LuIrBe (P63/mmc) | PBEsol | calculated band gap: 0.00 eV
lithium chromium selenide (LiCrSe₂) (#164) | PBE | volume per atom: 18.5 Å3/atom
barium manganese technetium oxide (Ba₂MnTcO₆) (#187) | r2SCAN+U | formation enthalpy: -2.47 eV per atom
C1 N1 Ta1 Zn1 (#186) | r2SCAN+rVV10 | volume per atom: 11.5 Å3/atom
chromium oxide (Cr₃O₈) (#2) | PBE+U (remark: the magnetic order is undecided) | largest atomic magnetic moment: 1.68 μB | magnetization: 0.00 T | lowest energy among non-FM spin configurations, referenced to FM: 0.0 meV per magnetic atom
FeOCl-type TiOCl | PBE | crystal density: 2.92 g cm⁻³ | E_hull (compound itself excluded from the hull): 13 meV per atom | cohesive energy per atom: 5.61 eV per atom | DOS at EF: 0.60 per eV per atom [observed: density = 3.14 g/cm³ (298 K)]
Cs2Ag2Cl5 (P4/mmm) | r2SCAN+rVV10 | magnetic moment: 0.00 μ_B/atom
thallium calcium iodide (TlCaI₃) (#63) | r2SCAN | r2SCAN-calculated ε_inf: 4.45
B2 C3 Mo4 (#194) | HSE06 | calculated band gap: 0.00 eV
C15 CaAl2 (Fd-3m) | the RPA on formation and cohesion (on PBEsol's orbitals) | random-phase-approximation (RPA) formation energy: -0.33 eV per atom | E_coh (RPA): 2.97 eV per atom [observed: formation enthalpy = -100 kJ/mol]
KSr₂Bi₆ intermetallic (#63) | r2SCAN | volume per atom: 34.8 Å3/atom
NbOI2 (C2) | r2SCAN+rVV10 | volume per atom: 27.1 Å3/atom
CsRbO (P21/m), (10-1) surface | r2SCAN+rVV10 | depth of the valence band maximum below the vacuum level in semilocal DFT: 1.68 eV | χ (semilocal DFT): -0.22 eV
strontium bismuth selenide (SrBi₂Se₄) (#122) | r2SCAN+rVV10 | crystal density: 6.73 g cm⁻³ | E_hull (compound itself excluded from the hull): 52 meV per atom | cohesive energy per atom: 3.50 eV per atom
B1 Mg1 Mn1 O4 (#14) | r2SCAN+U+rVV10 | magnetic moment: 0.00 μ_B/atom
Mg₄Pd intermetallic (#125) | PBE | crystal density: 3.10 g cm⁻³ | E_hull (compound itself excluded from the hull): 99 meV per atom | cohesive energy per atom: 2.18 eV per atom | DOS at EF: 0.36 per eV per atom
Cs₃KPd intermetallic (#221) | PBE | crystal density: 2.52 g cm⁻³ | E_hull (compound itself excluded from the hull): 70 meV per atom | cohesive energy per atom: 1.28 eV per atom | DOS at EF: 0.06 per eV per atom
lithium thallium iron chloride (LiTl₂FeCl₆) (#14) | r2SCAN+U+rVV10 | volume per atom: 23.4 Å3/atom
rock-salt RbBr (Fm-3m) | a learned potential, Reuss's bound at 300 K, on a structure that the potential relaxed and DFT didn't | MLFF Reuss bound on the bulk modulus at room temperature: 14.3 GPa [observed: bulk modulus = 13 GPa (polycrystal, 298 K)]
As1 Ge1 Te2 U2 (#131) | r2SCAN | crystal density: 9.41 g cm⁻³ | E_hull (compound itself excluded from the hull): 40 meV per atom | cohesive energy per atom: 4.61 eV per atom | DOS at EF: 0.90 per eV per atom
Zr3O (P6322) | PBEsol | crystal density: 6.91 g cm⁻³ | DOS at EF: 0.77 per eV per atom
scandium nickel boride (ScNiB) (#63), ISPIN = 1 | r2SCAN | volume per atom: 12.0 Å3/atom
Cl1 F3 O2 P2 (#4) | r2SCAN+rVV10 | magnetic moment: 0.00 μ_B/atom
Co1 La1 Mn1 O6 Y1 (#2) | r2SCAN | largest atomic magnetic moment: 2.64 μB | magnetization: 0.61 T
BeSiN2 (Cc) | r2SCAN | volume per atom: 9.3 Å3/atom [observed: BeSiN2 (Pna21): volume = 8.36 Å³/atom (diffraction)]
double perovskite Sr₂CuTeO₆ | HSE06 | volume per atom: 12.5 Å3/atom [observed: volume = 12.49 Å³/atom (diffraction)]
Ba2 N8 Si5 (#160) | r2SCAN | shear elastic modulus: 73 GPa | Young's modulus (Y): 186 GPa
rhodium telluride (Rh₃Te₂) (#63) | r2SCAN | volume per atom: 18.0 Å3/atom [observed: volume = 17.70 Å³/atom (diffraction)]
rubidium lithium phosphide (Rb₂LiP) (#63) | LAK | calculated minimum direct band gap: 1.46 eV
Ba2 Bi1 O6 Sb1 (#12) | PBE | crystal density: 7.21 g cm⁻³ | E_hull (compound itself excluded from the hull): -28 meV per atom | cohesive energy per atom: 4.78 eV per atom
LaPt4Si (Cmmm) | r2SCAN | calculated band gap: 0.00 eV
Ge4 Li18 O17 (#82) | r2SCAN | volume per atom: 9.5 Å3/atom